PbSe₃ [P2₁/m, #11] | r²SCAN+rVV10 | calculated band gap 0.30 eV
Mn₄N [Pm3̄m, #221], +3% biaxial strain in the (110) plane | GGA-PBEsol (remark: doubtful) | density 7.415 g/cm³ | mean distance to the nearest neighbour 2.007 Å | shortest distance from Mn to its first shell of neighbours 1.857 Å | longest distance from Mn to its first shell of neighbours 2.687 Å | strain normal to the (110) plane -1.719 % [observed: unstrained Mn4N (Pm-3m): density 6.76 g/cm³ (X-ray)]
TaW₄Mo₄ [I4/mmm, #139] | GGA-PBEsol | lowest optical phonon at the zone centre (negative if imaginary) 118.1 cm⁻¹
ZrInSn [Cmcm] | PET-MAD-S 1.6 (machine-learned potential) | volume 22.7 Å³/atom
CaAlBr₆ [Fm3̄m, #225] | PET-MAD-S 1.6 (machine-learned potential) | volume 38.4 Å³/atom
tetragonal BaTiO₃ [P4mm, #99] | GGA-PBEsol | volume 12.7 Å³/atom [observed: volume 12.86 Å³/atom (diffraction)]
In₂AlGaSe₄ [P1, #1], +1.6% biaxial strain in the (010) plane | TM | electron effective mass 0.19 m_e
CaTaNO₂ [P4mm, #99] | WC | calculated smallest direct gap 1.485 eV [observed: CaTaNO2 (alloy, Pnma): band gap 2.6 eV]
CdAl₂O₄ [P2₁/m, #11] | SevenNet-l3i5+D3(BJ) (machine-learned potential) | formation energy -2.49 eV/atom [observed: CdAl2O4 (cubic): formation enthalpy -1916.9 kJ/mol (298 K)]
Cd3HgS4 [R3m], +2% biaxial strain in the (11-20) plane | SevenNet-0 (machine-learned potential) | energy relative to the unstrained cell 4.374 meV/atom | mean in-plane stress, positive in tension 1.407 GPa
RbLi₂BiCl₆ [R3̄, #148] | SevenNet-l3i5 (machine-learned potential) (remark: without LO-TO splitting) | highest zone-center phonon 280 cm-1
Sc₆WO₁₂ [R3̄, #148] | r²SCAN | lattice constant a 9.269 Å | lattice constant c 8.753 Å | density 4.938 g/cm³ | mean distance to the nearest neighbour 2.000 Å | shortest distance from O to its first shell of neighbours 1.927 Å | longest distance from O to its first shell of neighbours 2.217 Å [observed: a = 9.321, c = 8.82 Å (diffraction)]
SrAu2GeO4 [I222], -3% uniaxial strain along [010] | PET-MAD-S 1.6 (machine-learned potential) | energy relative to the unstrained cell 5.570 meV/atom | uniaxial stress, positive in tension -3.549 GPa
C₂₃H₂₅NO₄ [P1̄, #2], at 2 GPa | HSE06+D3 | volume 8.3 Å³/atom [observed: C23H25NO4 (P-1) at ambient pressure: volume 9.66 Å³/atom (173 K, diffraction)]
La₃Cu₃Bi₄ [I4̄3d, #220], +1% uniaxial strain along [110] | PET-OMAD-S (machine-learned potential) | volume 24.9 Å³/atom
RbLaS₂ [R3̄m, #166], on the lattice of RbLaSe2 | GGA-PBEsol | hole mass (harmonic mean over directions) 0.811 m_e